Calculated properties

[PBEsol] Cd2AsBr (space group P3m1, no. 156), +1% isotropic strain within the (0001) plane (remark: without LO-TO splitting): highest-frequency Γ mode without LO–TO splitting = 204 cm^-1
[PBE] TmNiGe2 (space group Immm, no. 71): enthalpy of formation = -0.68 eV/atom
[r2SCAN] Sc2PCl (space group Fmmm), at 3 GPa: volume = 19.4 A^3/atom
[LDA (VWN)] cubic diamond (C), -2% isotropic strain within the (001) plane: calculated electronic band gap = 3.87 eV [observed: unstrained C (diamond, Fd-3m): band gap = 5.5 eV]
[PET-OMat-S (machine-learned potential)] Ag3Cu3SnSb (space group Pmm2, no. 25), at a pressure of 16 GPa: volume = 15.2 A^3/atom
[PET-OMAD-S (machine-learned potential)] GaInSb2 (space group Ima2, no. 46): volume = 31.5 A^3/atom
[PBEsol] MgAl2SiO6 (space group P-6m2, no. 187), at a pressure of 3 GPa: calculated direct band gap = 1.538 eV
[HSE06@PBE] In2GaAl5N8 (space group P3m1, no. 156), -0.8% isotropic strain within the (0001) plane: calculated electronic band gap = 1.97 eV
[PBE+D3(BJ)] InGaS2 (space group R3m, no. 160), -2% isotropic strain within the (0001) plane: volume = 23.0 A^3/atom
[PBE+D3(BJ)] Mo3ReS8 (space group Pmm2), -4.5% biaxial strain in the (010) plane, other dimensions held (remark: doubtful: the average over energy may be far from the value at the Fermi level itself, and can even change the other way): N(E) within ~0.4 eV of E_F = 0.217 states/eV per atom
[PBEsol] HfWO5 (space group Pm, no. 6): calculated direct band gap = 1.637 eV
[PBEsol] Sn2SeTe (space group P4/mmm, no. 123), +1.5% isotropic strain within the (100) plane: volume = 29.4 A^3/atom
[MACE-MPA-0 (machine-learned potential)] B3As2Sb (space group P3m1, no. 156), uniaxial strain ∥ [0001]: -1.6%: elastic strain energy = 2.735 meV atom⁻¹, σ_uniaxial (tensile > 0) = -3.560 GPa
[r²SCAN+D4] Al5PAs4 (space group Cm, no. 8): hole effective mass (harmonic mean over directions) = 0.290 mₑ
[PBE] In4Ga3AlN8 (space group Pm), -1% biaxial strain in the (001) plane: largest Al–ligand distance in the first coordination shell = 1.953 Å, ε_zz (z normal to the (001) plane) = 0.816 %
[optB88-vdW] Mo3WS8 (space group Imm2): enthalpy of formation = -1.06 eV/atom
[PBEsol] ZrTi3O8 (space group C222, no. 21): m_e* = 0.63 mₑ
[GW (G0W0@PBE)] AlN, at a pressure of 5 GPa: calculated direct band gap = 6.013 eV [observed: AlN (2H, P63mc) at ambient pressure: band gap = 6.2 eV (300 K)]
[SCAN] cubic CsPbBr3 (space group Pm-3m), -1% biaxial strain in the (111) plane: volume = 41.1 A^3/atom [observed: unstrained CsPbBr3 (Pm-3m): volume = 40.45 Å³/atom (diffraction)]
[r2SCAN] La2Si2O7 (space group P2_1/m, no. 11), (001) biaxial strain, ε_∥ = +1.5%, ε_⊥ = 0 (remark: doubtful: two programs disagree under PBEsol): m_e* = 1.01 mₑ
[LDA] ZrTi2O6 (space group C2, no. 5) (remark: doubtful): hole effective mass (harmonic mean over directions) = 1.817 mₑ
[r2SCAN] NiZnSn8 (space group C222, no. 21): N(E) within ~0.2 eV of E_F = 0.416 states/eV per atom
[PBEsol] InNbO4 (space group Cmmm) (remark: without LO-TO splitting): highest-frequency Γ mode without LO–TO splitting = 774 cm^-1 [observed: InNbO4 (P2/c): highest zone-centre phonon = 817 cm⁻¹ (powder, Raman spectroscopy)]
[TPSS] Cs2ZrBr3I3 (space group R3m, no. 160) (remark: doubtful): m_e* = 1.53 mₑ
[PBE] MgTe (space group F-43m): ρ = 3.654 g/cm^3, average nearest-neighbor distance ⟨d_NN⟩ = 2.820 Å, unit-cell parameter a = 6.512 Å, Mg-site bond length averaged over the 4 nearest neighbours = 2.820 Å [observed: a = 6.42 Å (zincblende); MgTe (wurtzite, P63mc): density = 3.85 g/cm³]
[MACE-MPA-0 (machine-learned potential)] AgCu4In (space group P-6m2, no. 187) (remark: without LO-TO splitting): highest-frequency Γ mode without LO–TO splitting = 203 cm^-1
[PBEsol] WVC2 (space group Pmm2, no. 25), +2% isotropic strain within the (001) plane: unit-cell parameter a = 2.815 Å, cell parameter along the b axis = 2.911 Å, cell parameter along the c axis = 4.864 Å, ρ = 10.78 g/cm^3, average nearest-neighbor distance ⟨d_NN⟩ = 2.156 Å, minimum first-shell distance around C = 2.148 Å
[LDA] Na4Fe4PAs3 (space group Pmm2, no. 25) (remark: doubtful: it includes the strain energy of another functional's geometry): enthalpy of formation = -0.38 eV/atom
[r2SCAN] Cd4Zn2SSe5 (space group P3m1, no. 156), -0.5% isotropic strain within the (0001) plane: hole effective mass (harmonic mean over directions) = 0.352 mₑ, elastic strain energy = 0.529 meV atom⁻¹, average of the two in-plane principal stresses (tension taken as positive) = -0.479 GPa
[PET-OMAD-S (machine-learned potential)] WMoSe6 (space group Pmma, no. 51) (remark: doubtful: it relaxed to a cell whose proportions differ from the given one's by over 8%): volume = 32.1 A^3/atom
[PBEsol] ScB4P5 (space group R3m, no. 160): N(E) within ~0.2 eV of E_F = 0.345 states/eV per atom
[mBJ] Li2Cr3TeO8 (space group R-3m, no. 166): magnetic moment = 0.57 μB per atom